Computed values

Within rev-vdW-DF2, ZrSnS₂Te₂ in #12 is found to have a volume of 26.0 Å³/atom.

Within PBEsol, ZnSi2O5 in Cmcm is found to have a volume of 9.6 Å³/atom.

Within PBEsol, Pb4SnS3Te2 in I4mm is found to have a volume of 28.7 Å³/atom.

CaMg₂CdTe₂Se₂ in #139 was studied in r²SCAN, where its volume equals 25.6 Å³/atom.

Within HSE06, HAlSeO₅ in #15 is found to have a volume of 10.6 Å³/atom.

Ge3Si in P21/m was studied in HSE06, where its volume equals 22.1 Å³/atom.

Within rev-vdW-DF2, LuInI₆ in #5 is found to have a volume of 40.2 Å³/atom.

Pt2Te in P63/mmc was studied in rVV10, where its volume equals 20.7 Å³/atom.

Ta₄Ir₅Zn in #123 was studied in r²SCAN, where its volume equals 15.4 Å³/atom.

Within r2SCAN+D3(BJ)-ATM+SOC, CaHg₂ in #191 is found to have a volume of 24.3 Å³/atom.

Within PBEsol, TiNb₃Co₄Cu₂ in #38 is found to have a volume of 13.4 Å³/atom.

Ta5Ru6Ni in Immm was studied in SevenNet-l3i5 (machine-learned potential) (remark: doubtful: it relaxed to a cell whose proportions differ from the given one's by over 8%), where its volume equals 15.5 Å³/atom.

Within r2SCAN+SOC, MgZrPdZn in #216 is found to have a volume of 17.3 Å³/atom.

AgHgSI in #51 was studied in r²SCAN, where its volume equals 29.9 Å³/atom. In the lab, it shows a volume of 29.06 Å³/atom (diffraction).

Within r²SCAN, AlPtPd2 in C2/m is found to have a volume of 14.6 Å³/atom.

Within r²SCAN, Hf₄Ta₄Ga₃Si in #3 is found to have a volume of 17.7 Å³/atom.